Simulation summary

Task: estimate the MACE-MPA-0 (machine-learned potential) result for Pt2Ni3B2 [C2/m].
Answer: bulk elastic modulus 226 GPa

Q: What does DFT-PBEsol give for As4Hg2SiSn [Ama2, orthorhombic]?
A: The formation energy is 0.09 eV atom⁻¹.

Task: estimate the PBEsol+DMFT result for Zr8Co2N (zirconium cobalt nitride) [C2/m, monoclinic] (+2.4% uniaxial deformation along [010]).
Answer: largest screened d-shell local moment in the paramagnetic phase 0.099 μB, maximum equal-time d-shell moment 1.444 μB and mass enhancement m*/m 1.054

Q: What does DFT-PBEsol give for LuCuO3 (lutetium copper oxide) [R-3c, rhombohedral]?
A: The N(E) within ~0.2 eV of EF is 0.252 states/eV per atom.

Q: What does vdW-DF2 give for CsI2KO12Ti2 [C2, monoclinic]?
A: The calculated band gap is 2.01 eV.

Task: estimate the DFT-PBEsol result for As2S2Se [Pnnm, orthorhombic].
Answer: GH 32.17 GPa, polycrystalline Young's modulus (Hill) 71.01 GPa, maximum phonon frequency at Γ (simulation cell) 275.5 cm-1, ν (Hill average) 0.104, longitudinal acoustic velocity (polycrystalline average) 4.044 km/s and transverse wave speed cT in a polycrystalline solid 2.689 km/s

Q: What does B1WC give for CuAgSb2O4 [P1]?
A: The calculated smallest direct gap is 2.573 eV.

Task: estimate the DFT-r2SCAN result for body-centered cubic molybdenum (-1.2% uniaxial deformation along [001]).
Answer: N(E) within ~0.2 eV of EF 0.570 states/eV per atom, Fermi velocity averaged over the Fermi surface 8.419 10⁵ m/s, strain energy 3.358 meV atom⁻¹ and uniaxial stress σ (positive in tension) -5.399 GPa

Q: What does DFT-PBEsol give for antifluorite dimagnesium germanide?
A: The atomic volume is 21.5 Å³ per atom.

Q: What does HLE16 give for HfZrPdS6 (hafnium zirconium palladium sulfide) [P1, triclinic] (+2% (010) biaxial strain) (remark: doubtful)?
A: The conduction-band effective mass is 0.64 m0.

Q: What does DFT-r2SCAN give for V6SnGe (vanadium tin germanide) [Pm-3, cubic]?
A: The formation energy is -0.23 eV atom⁻¹.

Experimentally, CdGa2O4 (Fd-3m) has a formation enthalpy of -324.1 kcal/mol (298 K).
Q: What does DFT (LDA) give for CdGa2O4 (cadmium gallium oxide) [R3m, rhombohedral] (remark: doubtful: it includes the strain energy of another functional's geometry)?
A: The formation energy is -1.96 eV atom⁻¹.

Q: What does DFT-PBEsol give for TiIrCoCu [F-43m]?
A: The N(E) within ~0.2 eV of EF is 1.147 states/eV per atom, the Fermi velocity averaged over the Fermi surface is 2.089 10⁵ m/s and the highest spin moment of any atom is 0.514 μB.

Q: What does DFT-r2SCAN give for Fr2SnH6 (francium tin hydride) [P-3m1, trigonal]?
A: The atomic volume is 19.2 Å³ per atom.

Task: estimate the DFT-PBEsol result for BeHg3S4 (beryllium mercury sulfide) [R3m, rhombohedral].
Answer: atomic volume 22.5 Å³ per atom

Task: estimate the LDA+SOC result for NbW3S7Se [P3m1] (at 2 GPa).
Answer: N(E) within ~0.4 eV of EF 0.221 states/eV per atom

Task: estimate the r²SCAN+D3(BJ) result for NaTaI6 (sodium tantalum iodide) [C2/m, monoclinic] (-2% (010) biaxial strain).
Answer: calculated band gap 1.14 eV

Experimentally, ZnO (P63mc) has a band gap of 3.37 eV (powder, 10 K, photoluminescence).
Q: What does DFT-r2SCAN give for ZnO (zinc(II) oxide) [R3m, rhombohedral]?
A: The calculated smallest direct gap is 1.185 eV.

Q: What does PET-OMAD-S (machine-learned potential) give for LiNbIrAl [F-43m]?
A: The bulk elastic modulus is 162 GPa.

Q: What does revTPSS give for Rb2Ag2HfSe4 (rubidium silver hafnium selenide) [C222, orthorhombic] (remark: doubtful: it includes the strain energy of another functional's geometry)?
A: The formation energy is -0.97 eV atom⁻¹.

Q: What does MS-PBEl give for Nb2Fe3Co [P63/mmc] (at 12 GPa) (remark: doubtful)?
A: The atomic volume is 12.2 Å³ per atom.

Q: What does AM05 give for BaRh3Pb2 [P6/mmm]?
A: The atomic volume is 21.5 Å³ per atom.

Task: estimate the DFT-r2SCAN result for AsGa4N2P [P3m1, trigonal] (30% unlike-species pairs, P3m1 ordering).
Answer: formation energy -0.25 eV atom⁻¹

Q: What does DFT-PBEsol give for MgPb4S3Se2 [I4mm, tetragonal]?
A: The formation energy is -0.66 eV atom⁻¹.

Task: estimate the DD-r²SCANH result for NaAgZnSnS4 [I-4].
Answer: calculated smallest direct gap 2.426 eV

Q: What does DFT-r2SCAN give for the Sc-Pt-Pd compound ScPtPd2 [P4/mmm, tetragonal]?
A: The a-axis length is 3.984 angstrom, the unit cell dimension c is 3.959 angstrom, the density is 11.97 g/cc and the ⟨dNN⟩ is 2.808 angstrom.

Task: estimate the DFT-r2SCAN result for AsIn3Se4Zn [P1, triclinic] (39% unlike-species pairs, P1 ordering).
Answer: relative energy taking the P1 atomic ordering with 50% unlike-species pairs as zero 10.07 meV atom⁻¹

Task: estimate the SevenNet-0 (machine-learned potential) result for InAu2Al2P5 [C2221].
Answer: formation energy -0.23 eV atom⁻¹

Q: What does optB88-vdW give for the Nb-Os compound NbOs3 [Pm-3m, cubic]?
A: The calculated band gap is 0.00 eV.

Q: What does DFT-PBEsol give for the Mn-Pt compound MnPt7 [I4/mmm, tetragonal] (+1% uniaxial deformation along [110])?
A: The average lateral strain is -0.341 %.

Q: What does EAM (force field) give for the Co-Pt-Pd compound Co6PtPd [Cm, monoclinic]?
A: The softest optical mode frequency at q = 0 (negative if unstable) is 64.07 cm-1.

Q: What does PET-MAD-S 1.6 (machine-learned potential) give for the Nb-Al compound NbAl4 [I4/m, tetragonal] (remark: without LO-TO splitting)?
A: The top zone-centre optical mode is 327 cm-1.